Calculated properties

LaY2HfO (P4/mmm, No. 123) / DFT (LDA) / volume 21.9 Å³/atom
ScInAuAl (Pmmm, No. 47) / DFT-r2SCAN (remark: doubtful) / average vF 7.297 10⁵ m/s
MgIrZn (I4mm, No. 107) / DFT-PBEsol / resistivity ρ at 300 K 11.7 μΩ-cm
OsO2 (P42/mnm, No. 136), strained +1.8% in shear between [110] and [001] / DFT-PBEsol / resistivity ρ at 300 K 30.2 μΩ-cm; vs measured: unstrained OsO2 (P42/mnm): resistivity = 22.4 μΩ cm (single crystal, 295 K)
sinoite (Si2N2O), (001) plane strained biaxially by +4.5% / PET-OMAD-S (machine-learned potential) / energy difference ΔE with respect to the unstrained lattice 52.81 meV per atom / average in-plane stress (tensile positive) 15.38 GPa
InAl6Sb3As4 (C2/m, No. 12) / DFT-r2SCAN / lattice parameter along the a axis 12.92 Å / b lattice parameter 3.829 Å / c-axis length 11.97 Å / ρ 5.286 g/cc / avg. NN distance rNN 2.657 Å / β (conventional cell) 92.92 degrees
CuAl (Pm-3m) / DFT-HSE06 / volume 13.3 Å³/atom; vs measured: CuAl (C2/m): volume = 14.03 Å³/atom (diffraction)
AlB4N5 (I-4m2, No. 119), (001) plane strained biaxially by -2.25%, remaining dimensions unchanged / TPSS / energy difference ΔE with respect to the unstrained lattice 18.24 meV per atom / average in-plane stress (tensile positive) -19.68 GPa
ordered Ga0.4Al0.6Bi (I-4m2, No. 119) / DFT-r2SCAN / ρ 6.523 g/cc / avg. NN distance rNN 2.755 Å / lattice parameter along the a axis 4.511 Å / c-axis length 31.65 Å / average distance from the Bi site to its 4 nearest neighbors 2.756 Å
Mn5Fe (P-62m, No. 189) / DFT-r2SCAN / wavenumber of the lowest-lying optical phonon at the Brillouin zone centre (negative if imaginary) -127.6 1/cm
YScSb2 (R-3m, No. 166) / DFT (LDA) / DOS near EF (about ±0.2 eV) 0.173 states/eV per atom / average vF 7.268 10⁵ m/s
AuAg2Zn (I4/mmm, No. 139) / optB88-vdW / formation energy -0.09 eV atom⁻¹
ZrPt (Pmma, No. 51), lattice fixed to that of TiPt / DFT-HSE06 / wavenumber of the lowest-lying optical phonon at the Brillouin zone centre (negative if imaginary) 85.82 1/cm
Zr8Co2NiPd (P422) / PET-OMat-S (machine-learned potential) / wavenumber of the lowest-lying optical phonon at the Brillouin zone centre (negative if imaginary) 79.50 1/cm
double perovskite MgLa2GeO6, +3% strain along the [11-20] axis, no transverse cell relaxation / DFT-r2SCAN / energy difference ΔE with respect to the unstrained lattice 9.386 meV per atom / σ_uniaxial (tensile > 0) 8.285 GPa
SrCaAuAl (Amm2, No. 38) / PET-OMAD-S (machine-learned potential) (remark: without LO-TO splitting) / top zone-centre optical mode 267 1/cm